RPA@r2SCAN predicts that Sc2SnO in R-3m has a formation enthalpy of -1.76 eV per atom.
r²SCAN gives Pd₇Te in #225 a D(E) averaged from about 0.2 eV below to about 0.2 eV above EF of 1.334 states/eV per atom.
In the lab, unstrained NiSi (Pnma) shows a band gap of 0 eV (a metal, no gap). PBEsol+DMFT gives MnP-type NiSi in Pnma (-1% biaxial strain in the (100) plane) a computed bandgap energy of 0.00 eV.
optPBE-vdW predicts that Zr₃As in #223 has a D(E) averaged from about 0.2 eV below to about 0.2 eV above EF of 1.370 states/eV per atom, a VRH shear modulus G of 31.82 GPa, a VRH Young's modulus of 86.59 GPa, a C11 of 195.3 GPa, a C12 of 57.64 GPa and a C44 of 17.86 GPa.
r²SCAN predicts that Si₅C in #187 (-1% uniaxial strain along [1-100]) has a cell length a of 3.552 Å, a c of 18.11 Å, a calculated density of 2.541 g/cc, a mean nearest-neighbour (NN) spacing of 2.124 Å, a shortest C–neighbor distance in the first coordination shell of 1.925 Å and a longest C bond length in the first coordination shell of 2.141 Å.
GW (G0W0@PBE) predicts that NaLi2WO3F3 in R3 has a computed bandgap energy of 7.70 eV.
LDA gives ScInTe₃ in #36 a computed bandgap energy of 0.35 eV.
rVV10 predicts that Sn₃Se₄TeS in #8 has a lowest optical-branch frequency at the BZ center (negative for an imaginary mode) of 45.26 1/cm.
r²SCAN gives Sc₃ZnAl₃Si₂ in #189 an ab-plane electron-phonon resistivity at 300 K of 35.25 μΩ-cm, a c-axis resistivity due to electron-phonon scattering at 300 K of 56.06 μΩ-cm, a λ of 0.443 and an electron MFP at 300 K of 4.811 nm.
r²SCAN predicts that V3Ru in Cmcm (on the lattice of Ti3Ru) has a room-temperature resistivity of 24.0 μΩ-cm.
PBEsol gives Sr2PtSe in R-3m a computed bandgap energy of 1.08 eV.
In experiments on MgCl2 (R-3m), the band gap is 9.2 eV. SOGGA11-X gives α-MgCl₂ in #166 a computed bandgap energy of 8.91 eV.
r²SCAN predicts that RbMgN₃O₆ in #146 (on the lattice of CsMgN3O6) has a lowest optical-branch frequency at the BZ center (negative for an imaginary mode) of 66.15 1/cm, an average electronic part of the relative permittivity of 2.534, a n_avg (long-wavelength limit, mean over directions) of 1.592 and a signed birefringence (nε − nω) of -0.033.
r²SCAN predicts that NaScGeBr₃Cl₃ in #1 has a computed bandgap energy of 3.05 eV.
rVV10 predicts that Hf3SSe4Te in P3m1 has a bulk modulus of 34 GPa.
optB88-vdW gives CaNi₂Ge₂ in #139 (remark: doubtful: it includes the strain energy of another functional's geometry) a formation enthalpy of -0.54 eV per atom.
PET-OMat-S (machine-learned potential) gives Cu₃Co in #166 (remark: without LO-TO splitting) a highest Γ-point phonon frequency of 265 1/cm.
PET-MAD-S 1.6+D3(BJ) (machine-learned potential) gives ordered ZnSe₀.₅Te₀.₅ in #156 (at 1 GPa) (remark: without LO-TO splitting) a highest Γ-point phonon frequency of 244 1/cm.
PET-MAD-S 1.6 (machine-learned potential) predicts that Ca4P2IBr in P2/m has a VRH shear modulus G of 21.08 GPa, a VRH Young's modulus of 52.85 GPa, a Voigt-Reuss-Hill Poisson ratio ν_VRH of 0.254, a speed of sound (longitudinal, polycrystalline) of 4.526 km/s, an isotropic aggregate VS of 2.600 km/s and a Debye temperature derived from elastic moduli of 281.2 K.
rVV10 predicts that ordered BeBr₁.₅I₀.₂₅Cl₀.₂₅ in #1 has a VRH shear modulus G of 6.91 GPa, a VRH Young's modulus of 17.49 GPa, a maximum zone-centre phonon frequency ω_max of the modelled cell of 584.2 1/cm, a ΔE_mix vs. Cm Be₂Br₃I and Cm Be₂Br₃Cl of 3.025 meV per atom and a Voigt-Reuss-Hill Poisson ratio ν_VRH of 0.266.
HSE06 gives CrB-type TaB a D(E) averaged from about 0.2 eV below to about 0.2 eV above EF of 0.188 states/eV per atom and a ⟨vF⟩ of 7.339 10⁵ m/s.
BEEF-vdW predicts that Al₄Se₃S₂ in #12 has a D(E) averaged from about 0.2 eV below to about 0.2 eV above EF of 0.221 states/eV per atom.
PET-MAD-S 1.6 (machine-learned potential) predicts that TaNb₂Au₆ in #166 (at 8 GPa) has a lowest optical-branch frequency at the BZ center (negative for an imaginary mode) of 48.38 1/cm.
PBEsol+DMFT predicts that Mn₂GeS₄ in #121 has a long-time d-shell moment in the paramagnet (maximum over sites) of 4.646 Bohr magnetons and a maximum short-time (τ = 0) d-shell moment of 4.685 Bohr magnetons.
HSE06 gives KNaAsH in #156 an electron effective mass of 0.23 m0.
PET-OMat-S (machine-learned potential) predicts that YIrP in #189 has a bulk modulus of 154 GPa.
OFR2 gives NaIn₂GaCl₄ in #10 a formation enthalpy of -1.04 eV per atom.
LDA predicts that Al₃AsSb₂ in #156 has a lowest optical-branch frequency at the BZ center (negative for an imaginary mode) of 46.13 1/cm.
HSE06 gives SnPbGe₂ in #26 a D(E) averaged from about 0.2 eV below to about 0.2 eV above EF of 0.040 states/eV per atom.
r2SCAN+D3(BJ) predicts that ordered GaTe₀.₅S₀.₅ in #164 has a cell length a of 3.841 Å, a c of 16.15 Å, a calculated density of 4.814 g/cc, a mean nearest-neighbour (NN) spacing of 2.461 Å, a shortest S–neighbor distance in the first coordination shell of 2.408 Å and a longest S bond length in the first coordination shell of 2.408 Å.
AM05 predicts that ZrAgGa in #12 (remark: doubtful: it includes the strain energy of another functional's geometry) has a formation enthalpy of -0.36 eV per atom.
PBEsol+DMFT gives PdAgO2 in R-3m a computed bandgap energy of 0.00 eV.